PBE run on Ir-Rh compound IrRh in No. 123, biaxially strained by -2.25% in the (001) plane, cell otherwise fixed finished: lowest optical phonon at the zone centre (negative if imaginary) = 174.8 cm⁻¹
r2SCAN run on NiSi3P4 in No. 121, at a pressure of 4 GPa finished: lowest optical phonon at the zone centre (negative if imaginary) = 143.3 cm⁻¹
PBE run on Pt6GeSi2 in No. 189, uniaxial ε_[11-20] = -3%, ε⊥ = 0 finished: theoretical band gap = 0.0 eV
PET-OMat-S (machine-learned potential) run on cobalt nickel silicide Co2Ni3Si10 in No. 71, -2% (001) biaxial strain finished: volume = 13 Å³ per atom
PBEsol run on Sn3SeTe2 in P-3m1 finished: volume = 29 Å³ per atom
PBEsol run on Cs2RbAsBr6 in Fm-3m finished: theoretical band gap = 2.9 eV
MACE-MPA-0+D3(BJ) (machine-learned potential) run on Mg2SiO4 in Fd-3m finished: volume = 10 Å³ per atom [experiment: volume 9.36 Å³/atom (diffraction)]
LDA run on Na2TiWO6 in P4/mmm (remark: doubtful: it includes the strain energy of another functional's geometry) finished: energy of formation = -2.7 eV per atom